Simulation summary

Li3NbS4 (P-43m, no. 215); an independent-particle absorption spectrum (r2SCAN, shifted to HSE06's gap); birefringence at 589 nm: 0.000; refractive index at a wavelength of 589 nm: 2.35; calculated energy of the absorption threshold above the fundamental gap: 0.33 eV
P2SBr2 (P2/c, no. 13); HSE06; calculated minimum direct band gap: 3.01 eV
Na3AlBi2 (Ibam, no. 72); r2SCAN+rVV10 (remark: without LO-TO splitting); highest-frequency Γ mode without LO–TO splitting: 278 cm⁻¹
Ca2BN2(N3) (R-3m, no. 166); r2SCAN (remark: without LO-TO splitting); highest-frequency Γ mode without LO–TO splitting: 2203 cm⁻¹
β-SbO2 (C2/c); r2SCAN+D4; theoretical density: 6.70 g cm⁻³; decomposition energy (negative if stable): -90 meV per atom [expt.: SbO2 (orthorhombic, Pna21): density = 6.64 g/cm³ (298 K)]
molybdite (MoO3); r2SCAN+rVV10; E_form: -2.07 eV atom⁻¹ [expt.: formation enthalpy = -745.3 kJ/mol, or -1.931 eV/atom (298 K, Kubaschewski thermochemical tables)]
ScZr2TcGe2 (Immm, no. 71); r2SCAN; theoretical density: 7.17 g cm⁻³; atomization energy per atom: 5.71 eV atom⁻¹; electronic DOS g(EF): 0.488 per eV per atom
CsTiI3 (P63/mmc); r2SCAN+rVV10; highest magnetic moment on any atom: 1.55 μB; μ0M: 0.00 T